{"compound": "B2 HfCo", "space_group": "Pm-3m", "system": "(110) surface, 4.5 Å film", "method": "PW91", "work function [eV]": 3.47}
{"compound": "pyrite-type P₂Si", "system": "V_Si× center, 24-site supercell", "method": "DFT-LDA", "density of states within about 0.4 eV of the Fermi level [states/eV per atom]": 0.309}
{"compound": "HfTi3O8", "space_group": "Cmmm", "system": "Nb substituting for Ti (site 1 of 2), 1 in 6", "method": "GGA-PBE", "net spin moment of the cell [μB]": 1, "largest spin moment on one atom [μB]": 0.179}
{"compound": "MgO₆V₂", "space_group": "C2/m, No. 12", "system": "(010) slab, 3.5 Å thin film", "method": "PBE+U", "computed band gap [eV]": 2.65}
{"compound": "MgS₄SeZn₄", "space_group": "Cm, No. 8", "method": "GGA-PBEsol", "computed widest gap near the Fermi level [eV]": 1.595, "computed gap between filled and empty levels [eV]": 1.595}
{"compound": "HfO₄Si", "space_group": "Cmmm, No. 65", "system": "(010) slab, 9.8 Å thin film", "method": "HSE06@PBE", "computed band gap [eV]": 3.06, "observed": "bulk HfO4Si (amorphous): band gap = 6.0 eV"}
{"compound": "Cl₁₂Cs₃KLa₂Li₂", "space_group": "P-4m2, No. 115", "method": "PET-OMat-S (machine-learned potential)", "formation energy [eV/atom]": -2.31}
{"compound": "CdMgO₆Sn₂", "space_group": "R3, No. 146", "system": "Zn_Cd center, site fraction 1/4", "method": "PET-OMat-S (machine-learned potential)", "substitution energy [eV]": -0.35}
{"compound": "InS", "system": "P substituting for S in a sheet, 5.56% P", "method": "GGA-PBEsol", "electron affinity [eV]": 5.78}
{"compound": "O₃PbTi", "space_group": "R3m, No. 160", "method": "revPBE", "volume [Å³/atom]": 13.3, "observed": "O3PbTi (P4mm): volume = 12.66 Å³/atom (90 K, diffraction)"}
{"compound": "Mo₂ReS₃Se₃", "space_group": "Cm, No. 8", "system": "two-dimensional structure, 2 layers thick", "method": "r²SCAN+D3(BJ)", "mean distance to the nearest neighbour [Å]": 2.426, "height between the outermost atoms [Å]": 9.649, "mean spacing of the layers [Å]": 6.302}
{"compound": "Al₄SSeTe₂", "system": "P_S center in a sheet, site fraction 1/4", "method": "GGA-PBEsol", "lattice constant a [Å]": 3.799, "lattice constant b [Å]": 6.588, "height between the outermost atoms [Å]": 5.255, "mean distance from the doped site to its 3 nearest neighbours [Å]": 2.352, "change in area per atom [%]": -2.236}
{"compound": "Al₂Si₂Y", "space_group": "P-3m1, No. 164", "system": "(11-20) slab, 6.3 Å thin film", "method": "GGA-PBEsol", "density of states at the Fermi level [states/eV per atom]": 0.318}
{"compound": "hexagonal La₂O₂S", "system": "(11-20) slab, 10.2 Å thin film", "method": "PBE0@PBE", "electron affinity [eV]": 0.87}
{"compound": "TaNbC2", "space_group": "P-3m1", "method": "GGA-PBE", "density of states within about 0.4 eV of the Fermi level [states/eV per atom]": 0.428}
{"compound": "GaBNSb", "space_group": "R3m", "method": "rev-vdW-DF2", "lattice constant a [Å]": 3.494, "lattice constant c [Å]": 17.46}